First-principles data

Compound, Symmetry, System, expt., Method, Remark, Volume [Å³/atom]
Ce2Cl5N2, #65, under 2 GPa, -, PBEsol, -, 24
iridium(IV) oxide, #166, -, IrO2 (P42/mnm): volume = 10.68 Å³/atom (diffraction), r²SCAN+D3(BJ), -, 12
Al8Mo4U, #139, -, -, PBEsol, -, 17
Mg2Hf2Sc, I4/mmm, -, -, r2SCAN, -, 22
CaCu6LaSc, #191, -, -, r2SCAN, -, 18
gallium sesquitelluride, #42, -, -, r²SCAN+D3(BJ), -, 28
CoCrMn2, #225, ε_biax = +1.6% in the (110) plane, -, r2SCAN, -, 13
ZrWN2, P-6, -, -, PET-OMat-S (machine-learned potential), -, 12
BaCdGa2Pt, #119, -, -, vdW-DF2, doubtful: it relaxed to a cell whose proportions differ from the given one's by over 8%, 27
AuPd2V, #123, -, -, HSE06, -, 15
MnP-type zirconium monotelluride, -, under 1 GPa, "ZrTe (Pnma) at ambient pressure: volume = 24.20 Å³/atom (293 K, diffraction)", MACE-MPA-0 (machine-learned potential), -, 24
R-diniobium pentoxide, -, -, volume = 14.64 Å³/atom (diffraction), HSE06, -, 14
C2H6N10S2, #2, ε_biax = +1% in the (001) plane, -, rVV10, -, 11
C20H16Br2, #2, ε_biax = +0.8% in the (001) plane, "unstrained C20H16Br2 (P-1): volume = 10.60 Å³/atom (133 K, diffraction)", HSE06+D3, -, 11
GeSn4S2Te3, I4/mmm, -, -, r2SCAN, -, 28
Se7Si2Y2, #12, -, -, PBEsol, -, 27
AlLuSe4Zn, #82, under 1 GPa, -, LDA, -, 22
Pb6SSe2Te3, #12, -, -, r2SCAN, -, 32
GdKTe2, #166, -, volume = 35.66 Å³/atom (diffraction), vdW-DF-cx+U, -, 35
CsAlTe2, Immm, at 8 GPa, -, HSE06, -, 31
ScCrW4, Cm, at 6 GPa, -, r²SCAN+rVV10, -, 15
GeSi2, #194, -, -, PBEsol, -, 16
MnB4, Immm, +2.4% biaxial strain in the (100) plane, unstrained MnB4 (C2/m): volume = 7.33 Å³/atom (diffraction), PET-OMat-S (machine-learned potential), -, 7
PtRh6, #12, +0.8% uniaxial deformation along [010], -, r2SCAN, -, 14